DFT results

crystal; space group; case; method; remark; result; experiment
Bi2Te2Se; R-3m; sheet, 1 layer; PBE+D3(BJ); -; theoretical energy gap 0.9 eV; bulk Bi2Te2Se (kawazulite, rhombohedral tetradymite-type, R-3m): band gap 0.3 eV (single crystal, 295 K, infrared reflectance with Kramers-Kronig analysis)
L12 Ni3Pd; Pm-3m; neutral Pd-on-Ni antisite, 32-atom cell; PBE; -; "mean outward NN displacement Δr around the defect 0.043 angstrom; maximum host-atom displacement 0.057 angstrom"; -
WRu₃O₈ (tungsten ruthenium oxide); Pmmm, No. 47; neutral O vacancy (site 2 of 4), 24-atom cell, chemical potentials of the pure elements; optB86b-vdW; doubtful: it includes the strain energy of another functional's geometry; defect formation enthalpy ΔHf 3.9 eV; -
disilicon dinitride oxide (Si₂N₂O); -; (110)-cut slab, ≈14 Å thick, N → Sb substitution at the outermost N sites; AM05; -; E_vac − E_CBM 4.2 eV; -
GeBi₂Te₄; R3m, No. 160; 2D sheet, 2-layer stack; r2SCAN+rVV10; doubtful: the k-points may have missed a band edge, or a crossing of bands; ionisation energy 4.3 eV; -
monoclinic hafnia; P2₁/c, No. 14; (001) face, 10.3 Å slab; PBEsol; -; specific surface energy 1.7 J m-2; -
Ga₄PAs₂Sb; R3m, No. 160; Ge replacing Sb, 1 out of 4; PBE; doubtful: the moment doesn't fit the electron count, so bands are partly filled on this k-mesh; theoretical energy of the lowest unoccupied state relative to the highest occupied state 0.000 eV; -
Ni8GeSi7; Cm; Ag substituting for Ni (site 4 of 6), 12.5% Ag; PBEsol; -; density of electronic states g(E) within roughly 0.4 eV on either side of the Fermi level 0.317 states/eV per atom; -
NaTi₂O₄ (sodium titanium oxide); Fd3̄m, No. 227; -; GFN1-xTB (tight binding); -; volume per atom 9 Å³/atom; NaTi2O4 (Pnma): volume 10.51 Å³/atom (diffraction)
cubic cesium tin tribromide; -; -; rSCAN; -; volume per atom 40 Å³/atom; -
bcc niobium metal; -; (110) face, 9.4 Å slab; LDA; -; vacuum work function 4.7 eV; work function 4.63 eV ((110) face)
CdHfO3; Cm; neutral Hf vacancy (7-fold site), 30-atom cell; PBE; -; "mean outward NN displacement Δr around the defect 0.326 angstrom; maximum host-atom displacement 1.055 angstrom"; -
CdSnMoO₆ (cadmium tin molybdenum oxide); P312, No. 149; -; PBE; -; "a-axis length 5.340 angstrom; lattice parameter c 4.852 angstrom; crystallographic density Dx 5.863 g cm⁻³; mean nearest-neighbour distance 2.005 angstrom; min. internuclear distance 1.940 angstrom"; -
ZrN; P63/mmc; P substituting for N, 5.56% P; PBEsol; -; density of electronic states g(E) within roughly 0.4 eV on either side of the Fermi level 0.270 states/eV per atom; -
Ru-Cu-Al compound RuCuAl₂; P4/mmm, No. 123; -; PBEsol; -; volume per atom 13 Å³/atom; -
GeTiO₄; Cmmm, No. 65; (100) face, 9.6 Å slab; LDA; -; theoretical minimum direct band gap 0.927 eV; -
LaFeSi (lanthanum iron silicide); P4/nmm, No. 129; (100) face, 10.1 Å slab; r2SCAN; doubtful; vacuum work function 3.1 eV; LaFeSi (P4/nmm): work function 3.2 eV (powder)
ZrTiPt₂Te₈ (zirconium titanium platinum telluride); P2/m, No. 10; -; LDA (VWN); -; density of electronic states g(E) within roughly 0.4 eV on either side of the Fermi level 0.433 states/eV per atom; -
Zn₆P₃Br₂Cl; P31m, No. 157; -; PBEsol+D3(BJ); -; Zn₂PBr–Zn₂PCl mixing energy (P3m1 endmembers as reference) 0.215 meV atom⁻¹; -
Ta-W-Mo compound Ta₂WMo₃; Amm2, No. 38; -; PET-MAD-S 1.6 (machine-learned potential); -; lowest Γ-point phonon frequency excluding acoustic modes (imaginary reported as negative) 101.9 cm⁻¹; -
indium(III) oxide (In₂O₃); -; (0001)-cut slab, ~10 Å thick; PBE0@PBE; -; E_vac − E_CBM 4.6 eV; -
Ni-Fe compound NiFe; P6̄m2, No. 187; -; PBEsol; -; ΔHf 0.0 eV per atom; -
Li-Hg compound LiHg₃; -; (0001)-cut slab, ≈7 Å thick, Hg → Au substitution at the outermost Hg sites; LDA; -; vacuum work function 4.6 eV; -
Rb2S3; Cmc21; (100) surface, 11.3 Å film; PBE; -; E_vac − E_CBM 3.1 eV; -
W2SeTe3; P3m1; Ta substituting for W (next to 3 Se and 3 Te), 25% Ta; B3LYP; doubtful: the moment doesn't fit the electron count, so bands are partly filled on this k-mesh; "theoretical energy of the lowest unoccupied state relative to the highest occupied state 0.000 eV; net μ_spin per cell 0.521 μ_B; largest on-site spin moment 0.336 μ_B"; -
Sr2ZrSnO6; I4/m; neutral Sr-on-Zr antisite, 40-atom cell; PBE; -; "mean outward NN displacement Δr around the defect 0.206 angstrom; maximum host-atom displacement 0.318 angstrom"; -
TiWO₅ (titanium tungsten oxide); Pmn2₁, No. 31; (100) face, 3.8 Å slab; HSE03; -; theoretical minimum direct band gap 4.001 eV; -
hcp gold; P6₃/mmc, No. 194; (0001) face, 17.0 Å slab; PBE; -; density of electronic states g(E) within roughly 0.2 eV on either side of the Fermi level 0.318 states/eV per atom; -
B₁₂P₆As₃BiSb₂; Pm, No. 6; -; GFN1-xTB (tight binding); -; "direction-averaged hole mass mh (harmonic mean) 0.231 m₀; B₄P₂AsSb–B₄P₂AsBi mixing energy (Pmm2 endmembers as reference) -9.706 meV atom⁻¹"; -
TiPBr; P3m1; sheet, 1 layer; rVV10; -; theoretical minimum direct band gap 1.340 eV; -
C54 TiSi2; Fddd; (100) surface, 6.0 Å film; PBEsol; -; vacuum work function 4.0 eV; TiSi2 (Fddd): work function 4 eV
Bi₂Sb₂Se₃TeS₂; Cm, No. 8; -; PBE+D3(BJ); -; "average distance from Te to its 3 nearest neighbors 2.978 angstrom; average distance from S to its 3 nearest neighbors 2.821 angstrom"; -